With r²SCAN, we obtain for δ-tungsten mononitride (P-6m2) (+5.4% shear strain between [1-100] and [11-20]) an average DOS within approximately ±0.2 eV of the Fermi level of 0.510 states/eV per atom, a mean magnitude of the group velocity on the Fermi surface of 7.119 10⁵ m/s, a strain energy of 23.24 meV atom⁻¹ and a τ of 13.06 GPa.

Experiment gives HfO2 (P21/c) a volume of 11.53 Å³/atom (diffraction). With PET-OMAD-S (machine-learned potential), we obtain for hafnium dioxide (Pca2_1) an atomic volume of 10.9 Å³ per atom.

With PET-OMat-S (machine-learned potential), we obtain for CdPt5 (P4/mmm) an atomic volume of 16.2 Å³ per atom.

Calculations on AlKO4Si (I-4) with r2SCAN+D4 yield an εs of 5.4.

Calculations on CoRu5TaW (Immm) with HISS yield an average DOS within approximately ±0.4 eV of the Fermi level of 0.670 states/eV per atom, a highest Γ-point phonon frequency of the simulation cell of 264.4 cm⁻¹ and an E_mix (ref. Ta2CoRu5 and W2CoRu5, both I4/mmm) of -3.289 meV atom⁻¹.

Calculations on ClO3Rb (P2_1/m) with GGA-PBEsol yield a lowest zone-centre optic mode frequency (negative when imaginary) of 40.43 cm⁻¹.

With HSE, we obtain for CdHgZn2Se4 (Cm) (-2% uniaxial strain along [100]) a theoretical energy gap of 1.28 eV.

With HSE, we obtain for Ca2PbTe3 (P-3m1) a theoretical energy gap of 2.22 eV.

With OFR2, we obtain for AuCaLi (Imm2) an atomic volume of 21.3 Å³ per atom.

With SevenNet-l3i5 (machine-learned potential), we obtain for Li2AgSO4F (P-42m) an E_f of -1.62 eV/atom.

Calculations on Li2BaCaSb2 (P-3m1) with HSE yield an E_f of -1.09 eV/atom.

Calculations on YScAl2N4 (R3m) (-0.8% biaxial strain in the (10-10) plane) with SevenNet-0 (machine-learned potential) yield a strain energy of 0.874 meV atom⁻¹ and an average in-plane normal stress (+ tensile, − compressive) of -1.679 GPa.

Calculations on Mg3Sc2O6 (R3m) with r2SCAN+D3(BJ)-ATM (remark: doubtful: it includes the strain energy of another functional's geometry) yield an E_f of -3.28 eV/atom.

With r²SCAN, we obtain for F3O3Rb3W (R3) a lattice parameter a of 6.482 Å, a unit cell dimension c of 15.70 Å, a ρ of 4.755 g/cc, a mean nearest-neighbour distance of 2.181 Å, a shortest center-to-vertex distance in the F coordination polyhedron of 2.088 Å and a d_max from F to its first coordination shell of 2.088 Å.

Calculations on AuMgPdY (F-43m) with MS2 yield an E_f of -0.75 eV/atom.

Calculations on BrH2ISr2 (P4mm) with r²SCAN yield an average electron effective mass of 0.51 m_e.